Simulation summary

| compound | symmetry | case | method | mean atomic volume [Å³/atom] | observed |
|---|---|---|---|---|---|
| ScHfRuNi | F-43m | - | HSE06 | 16 | - |
| CGe$_3$Si$_2$ | Imm2, No. 44 | under an applied pressure of 10 GPa | r2SCAN | 16 | - |
| Ba$_3$NiO$_4$ | R$\bar{3}$c, No. 167 | ε_[11$\bar{2}$0] = -1.2%, uniaxial | PBEsol | 18 | - |
| monoclinic Te2SeSO8 | Cm, #8 | +1% equibiaxial strain in (010) | PBEsol | 15 | - |
| BaCaLa2Ir intermetallic | No. 123 | - | mBEEF | 38 | - |
| Ag$_2$Te$_4$TiZn | I$\bar{4}$, No. 82 | - | LDA | 29 | - |
| AlGa$_5$NP$_5$ | Cm, No. 8 | - | PET-MAD-S 1.6 (machine-learned potential) | 19 | - |
| HfIn$_2$Y | P4/mmm, No. 123 | - | r2SCAN | 24 | - |
| AgBaSrZn | R3m, No. 160 | - | SevenNet-l3i5 (machine-learned potential) | 38 | - |
| PVO4 | I41/amd | - | PBEsol | 10 | PVO4 (Cmcm): volume = 10.65 Å³/atom (diffraction) |
| Bi$_3$In$_4$P | P$\bar{4}$3m, No. 215 | - | optB88-vdW | 37 | - |
| In$_2$N$_4$SnZn | I$\bar{4}$2m, No. 121 | - | PBE0 | 14 | - |
| SrHfP2 | R-3m | - | mBEEF | 23 | - |
| C$_7$Si$_2$Ti$_3$W$_2$ | R3m, No. 160 | - | SevenNet-l3i5 (machine-learned potential) | 12 | - |
| CHf$_2$N$_4$ | P$\bar{3}$m1, No. 164 | ε_[0001] = +2%, uniaxial | r2SCAN | 12 | - |
| BaCd$_2$Sb$_2$ | Fmmm, No. 69 | - | MACE-MPA-0 (machine-learned potential) | 32 | - |